According to HSE06, LaMnSbO6 in P312 (at 9 GPa) has a maximum spin magnetic moment on a single atom of 2.716 μ_B.

According to SevenNet-0 (machine-learned potential), Co₃Cd₂ in P4/mmm (remark: doubtful: it relaxed to a cell whose proportions differ from the given one's by over 8%; without LO-TO splitting) has a highest Γ-point phonon frequency of 224 1/cm.

When AgInTe2 (I-42d) at ambient pressure is measured, the volume is 33.02 Å³/atom (diffraction). According to PBEsol, chalcopyrite silver indium telluride (at a pressure of 1 GPa) has a V/N of 32.3 A^3/atom.

According to PBEsol, HgCd₆S₃Se₄ in R3m has a ΔH_f of -0.42 eV atom⁻¹.

According to r2SCAN, Mg₂Zn₃O₅ in Imm2 (biaxial ε_∥ = -1.5%, (001) plane) (remark: doubtful) has a harmonic mean of the directional hole effective masses of 0.922 mₑ.

According to HSE06+D3, HfSe₃ (hafnium triselenide) in Cmcm ((010) in-plane biaxial strain of +1%, no out-of-plane cell relaxation) has an average distance from each atom to its closest neighbor of 2.523 Å, a minimum distance from Hf to its nearest neighbors of 2.701 Å and a longest Hf–neighbour distance in the first coordination sphere of 2.875 Å.

At the GFN1-xTB (tight binding) level, Ga6AlInAs7Sb in Cm (-1% uniaxial strain along [001]) shows a V/N of 24.2 A^3/atom.

Measurements on Sn (I41/amd) find a volume of 27.05 Å³/atom (diffraction). At the r2SCAN level, Sn (tin) in Cmcm shows a V/N of 38.1 A^3/atom.

At the r2SCAN+rVV10 level, CuCdZn₂O₄ in P3m1 shows a density of states within about 0.2 eV of the Fermi energy of 0.188 states/eV per atom, a spin polarization P close to the Fermi level of -96.29 % and a maximum spin magnetic moment on a single atom of 0.634 μ_B.

According to MS2, AuAlSnSe₄ in I4̄ has a conduction-band effective mass of 0.13 mₑ.

At the HSE06 level, MgY₂SiO₆ in R3̄ shows a calculated E_g^dir of 6.966 eV.

At the PET-MAD-S 1.6 (machine-learned potential) level, PbBrCl (lead bromochloride) in Cmmm (constrained to the CaBrCl lattice) shows a lowest zone-center optical phonon frequency (negative if imaginary) of -60.69 1/cm.

At the mBJ level, CdMg3Te4 in Pmm2 shows a conduction-band effective mass of 0.23 mₑ.

According to PBEsol, CsZn₄Bi₂As in P4/mmm has a calculated energy band gap of 0.00 eV.

At the BEEF-vdW level, Sc₃Hf₂NbIr₆ in Cmmm shows a density of states within about 0.4 eV of the Fermi energy of 0.701 states/eV per atom.

According to MACE-MPA-0+D3(BJ) (machine-learned potential), Bi₂LaAlO₆ in R3 has a V/N of 14.3 A^3/atom.